[r2SCAN+rVV10] monoclinic CdBeSi2As4 (space group Pc, monoclinic): lowest optical phonon frequency at Γ = 53 cm-1, ω_max(Γ) with LO–TO splitting = 510 cm-1
[r2SCAN+rVV10] orthorhombic La7Ge2As5 (space group Cmmm, orthorhombic): theoretical density = 6.12 g/cc, energy above the convex hull of competing phases = 13 meV atom⁻¹, cohesive energy (E_coh) = 5.36 eV/atom, electronic density of states at the Fermi level N(E_F) = 0.33 per eV per atom
[DFT (r2SCAN)] KBH4 (space group R3m), no spin: theoretical density = 1.09 g/cc, cohesive energy (E_coh) = 3.17 eV/atom [lab value: KBH4 (Fm-3m): density 1.17 g/cm³]
[r2SCAN+rVV10] rhombohedral Al2S3 (space group R-3c, rhombohedral): conduction-band effective mass = 0.48 m₀
[DFT (r2SCAN)] Sr3SnS4 (space group R3m): ΔH_f = -2.0 eV/atom
[r2SCAN+rVV10, averaged at 300 K] tetragonal AuMn2KP2 (space group I4mm, tetragonal): average hole effective mass = 0.44 m₀
[r2SCAN+rVV10] Y4Nb3O12(AsO4) (space group C2): theoretical density = 5.51 g/cc, energy above the convex hull of competing phases = 3 meV atom⁻¹, cohesive energy (E_coh) = 6.90 eV/atom
[DFT (r2SCAN)] CaZnGa (space group Imm2): magnetic moment per atom = 0.0 μB per atom
[r2SCAN+rVV10] CsNaAs2 (space group C2221): theoretical density = 3.91 g/cc, energy above the convex hull of competing phases = 2 meV atom⁻¹, cohesive energy (E_coh) = 2.58 eV/atom
[hybrid DFT (HSE06)] KHgI (space group P4/nmm): calculated smallest direct gap = 4.25 eV, theoretical density = 3.52 g/cc, energy above the convex hull of competing phases = 129 meV atom⁻¹
[HSE06, on the structure from r2SCAN] K2TiOF4 (space group P4/mmm): high-frequency dielectric constant (HSE06) = 2.37
[r2SCAN's bands fitted to HSE06's (with spin-orbit coupling)] double perovskite WMgBa2O6 (space group Fm-3m, cubic), temperature: 600, bands: hse06, doping: 21: bandgap of the input band structure (HSE06 with spin-orbit coupling, negative if the bands overlap) = 4.32 eV
[hybrid DFT (HSE06)] orthorhombic BiKF4 (space group Pmmn, orthorhombic): calculated band gap = 6.5 eV
[DD-RSH-CAM with spin-orbit coupling] tetragonal TlK2Cl3 (space group P4/mmm, tetragonal): calculated band gap = 5.5 eV
[DFT (r2SCAN)] Pb2HfTiO6 (space group I4mm): hole effective mass in the heaviest direction = 1.08 m₀, VB1–VB2 splitting at the VBM = 0.55 eV, smallest vertical gap to the next band up among states near the conduction band edge = 0.17 eV, smallest energy separation to the next band among states near the valence band maximum = 0.45 eV
[DFT (r2SCAN)] tetragonal Au3CsGe (space group P4mm, tetragonal): magnetic moment per atom = 0.0 μB per atom
[r2SCAN+rVV10] BaMgHF3 (space group Cmc21): static dielectric constant κ = 10
[DFT (r2SCAN)] hexagonal ZnZr5Sb3 (space group P63/mcm, hexagonal): v_F = 3.40 10⁵ m/s
[G₀W₀@r2SCAN, before the exciton] trigonal NaSiC2 (space group P-3m1, trigonal): calculated QP gap E_g (G₀W₀, no e–h interaction) = 2.44 eV
[DFT (r2SCAN)] monoclinic RbGeCl2F (space group Cm, monoclinic): high-frequency dielectric constant = 3.04
[hybrid DFT (HSE06)] monoclinic CoP2 (space group P21/c, monoclinic): calculated band gap = 0.8 eV [lab value: band gap 0.34 eV (powder, temperature dependence of resistivity)]
[DFT (r2SCAN)] orthorhombic AgMg2Sr (space group Cmcm, orthorhombic): volume per atom = 27 Å3/atom
[hybrid DFT (HSE06)] tetragonal Y2O2IBr (space group P4mm, tetragonal): calculated band gap = 4.5 eV
[DFT (r2SCAN)] orthorhombic NiO2 (space group Pnnm, orthorhombic): volume per atom = 9 Å3/atom